LiCuSO4 in I-4 by vdW-DF → electron band mass 0.57 m_0
Hf4BP3 in Pm-3m by r2SCAN → Poisson's ratio (Hill) 0.246, longitudinal sound speed in the polycrystalline material 5.401 km s⁻¹, polycrystalline shear wave velocity 3.135 km s⁻¹, elastic Debye temperature θ_D 403.6 K
Ti in #166 by r2SCAN → density of states within about 0.2 eV of the Fermi energy 1.083 states/eV per atom, ⟨v_F⟩ 2.953 10⁵ m/s
Ti10B5CSi4 in #6 by r2SCAN → length of lattice vector a 5.462 Å, cell length b 3.132 Å, lattice constant c 15.64 Å, crystallographic density D_x 4.106 g/cm^3, mean nearest-neighbour (NN) spacing 2.275 Å, lattice parameter β (conventional cell) 96.76 deg
Ni3Ti-type TiPt3, +3.38% shear strain between [0001] and [11-20] by vdW-DF2 → density of states within about 0.4 eV of the Fermi energy 0.617 states/eV per atom
Ta-Nb-Mn-In compound Ta5Nb3Mn4In4 in #107 by PBEsol → volume per atom 17 Å³ per atom
RbMnBiCl6 in P312 by PET-OMat-S (machine-learned potential) → enthalpy of formation -1.5 eV per atom
calcium carbide Ca3C in #67 by HISS → computed band gap 0.0 eV
hafnium molybdenum nitride HfMo3N2 in #99 by PBEsol (remark: without LO-TO splitting) → highest-frequency Γ mode without LO–TO splitting 621 cm^-1
Rh-Ni-Ag-Al compound Rh4NiAgAl6 in #12 by r2SCAN → crystallographic density D_x 7.606 g/cm^3, mean nearest-neighbour (NN) spacing 2.570 Å, length of lattice vector a 8.543 Å, cell length b 5.910 Å, lattice constant c 6.892 Å, lattice parameter β (conventional cell) 111.8 deg
Na3Mn2BiO6 in C2/m by HSE06 → length of lattice vector a 5.816 Å, cell length b 9.303 Å, lattice constant c 5.880 Å, crystallographic density D_x 5.433 g/cm^3, mean nearest-neighbour (NN) spacing 2.067 Å, lattice parameter β (conventional cell) 111.6 deg
tungsten germanide W5Ge3 in #140, -3% biaxial strain in the (001) plane by PBEsol → volume per atom 15 Å³ per atom
silver phosphide Ag3P11 in #8, at 4.5 GPa by HSEsol → computed band gap 1.3 eV
Rh-Ni-Ag-Al compound Rh3Ni3Ag2Al8 in #123 by PBEsol → volume per atom 13 Å³ per atom
lead mercury zinc selenide PbHg2ZnSe4 in #6 by HSE06 (remark: doubtful) → computed band gap 0.2 eV
Cr-Rh compound Cr2Rh3 in #139 by TM → density of states within about 0.2 eV of the Fermi energy 1.039 states/eV per atom, spin polarization ratio near the Fermi energy 36.80 %, largest atomic spin magnetic moment 2.124 μB
Cr-Co compound Cr3Co in #223 by MEAM (force field) (remark: without LO-TO splitting) → highest-frequency Γ mode without LO–TO splitting 430 cm^-1
β-KrF2 in #136, at 2 GPa by rev-vdW-DF2 → computed min. direct gap 2.622 eV
CH2ClI in #33 by r2SCAN → hole effective mass (harmonic mean over directions) 2.716 m_0
SnHfReS6 in P3m1 by PBEsol+SOC → density of states within about 0.2 eV of the Fermi energy 0.284 states/eV per atom, largest atomic spin magnetic moment 0.764 μB, largest single-atom μ_orb (magnitude) 0.202 μB
Pd-Au-Cu-Sn compound Pd2AuCuSn4 in #164 by r2SCAN → volume per atom 20 Å³ per atom
hcp Mg in P63/mmc, +2% biaxial strain in the (0001) plane by r2SCAN (remark: doubtful: the k-mesh, or the interpolation on it, may be too coarse; without LO-TO splitting) → highest-frequency Γ mode without LO–TO splitting 262 cm^-1; vs measured: unstrained Mg (hcp, P63/mmc): highest zone-centre phonon = 7.23 THz (290 K, Γ3+ mode, from force-constant fit to measured phonon data)
Ca3SiO in Imma, +1% uniaxial strain along [100] by HSE06 → computed band gap 0.6 eV; vs measured: unstrained Ca3SiO (Imma): band gap = 0.87 eV (powder, diffuse reflectance)
silver bismuth oxide AgBi3O6 in #10 by PBEsol+U (remark: doubtful) → electron band mass 1.80 m_0
C14H12Cl6Si2 in #2, at 0.5 GPa by HSE06+D3 → computed min. direct gap 5.206 eV
Ga5P2AsSb2 in #160 by GAM (remark: doubtful: it includes the strain energy of another functional's geometry) → enthalpy of formation -0.2 eV per atom
Nb-W-Mo compound NbWMo4 in #65 by PBEsol → elastic Debye temperature θ_D 428.9 K
hexagonal CsNiF3 in #194, spins ferromagnetic by WC → net magnetization 0.4 μ_B/atom; vs measured: CsNiF3 (phase not stated): saturation moment per atom = 0.12 μB (4.2 K, not the form ordering near 2.7 K)
rubidium potassium mercury antimonide RbKHgSb in #216 by LAK → density of states within about 0.2 eV of the Fermi energy 0.561 states/eV per atom, ⟨v_F⟩ 3.451 10⁵ m/s
Cr-Co compound CrCo2 in #62 by TM → computed band gap 0.0 eV
HfZr4Zn5 in P4/mmm, -1.6% uniaxial strain along [100] by r2SCAN → lattice constant c 16.69 Å, crystallographic density D_x 7.964 g/cm^3, mean nearest-neighbour (NN) spacing 2.861 Å, minimum first-shell coordination distance d_min of Zn 2.833 Å, longest Zn bond length in the first coordination shell 3.382 Å, average Poisson strain 0.637 %
FeNi4Cu3 in P4/mmm by PBEsol → crystallographic density D_x 9.247 g/cm^3, mean nearest-neighbour (NN) spacing 2.467 Å, length of lattice vector a 2.488 Å, lattice constant c 13.96 Å, mean distance between the copper site and the 12 closest atoms 2.488 Å